DFT results

* GeCrTe3 [R-3]: PBE+D3(BJ) magnetic moment 0.60 μB/atom [expt.: saturation moment per atom 0.6 μB (layered van der Waals honeycomb, single crystal, 2 K, isothermal magnetization)]
* InAlO3 [R3m]: PBE formation energy -2.22 eV/atom
* HfZrAl [Ima2]: MACE-MPA-0 (machine-learned potential) formation energy -0.30 eV/atom
* CdGa4As4Se [Cm], Ge_Ga defect (site 2 of 4), 1 in 12: BLYP (remark: doubtful: it includes the strain energy of another functional's geometry) substitution energy 0.84 eV
* ZrNCl, Br_Cl defect in a sheet, 1 in 8: r2SCAN electron affinity 4.44 eV
* FeCoAs2 [Pmn21], (100) surface, 10.2 Å film: PBE (remark: doubtful: it includes the strain energy of another functional's geometry) surface energy 1.94 J/m2
* (001) LiCu2F5 surface [Cmcm], 9.7 Å film: r2SCAN surface energy 0.35 J/m2
* Co [Fm-3m], (001) surface, 8.7 Å film: EAM (force field) surface energy 2.42 J/m2 [expt.: Co (Fm-3m): mean surface energy 2.282 J/m² (high temperature, near melting point)]
* Zr2S3Te [P3m1], V_Zr[0] defect (3-fold site), 24-atom cell: PBE+D3(BJ) (remark: doubtful: the cell, or its vacuum, may be too small for this result) largest shift of a host atom 0.364 Å
* Cs4I3Br [Im-3m], neutral O interstitial, 32-atom cell, from the pure elements: MACE-MPA-0+D3(BJ) (machine-learned potential) formation energy 0.08 eV
* ScTaO4 [P-1], (010) surface, 5.1 Å film: PBEsol surface energy 1.90 J/m2
* PbRu3O8 [C2/m], Sb_Ru defect (site 2 of 2), 1 in 6: PBEsol lattice constant a 9.115 Å, lattice constant b 6.464 Å, lattice constant c 4.701 Å, mean distance from the doped site to its 6 nearest neighbours 1.996 Å, change in volume per atom 2.122 %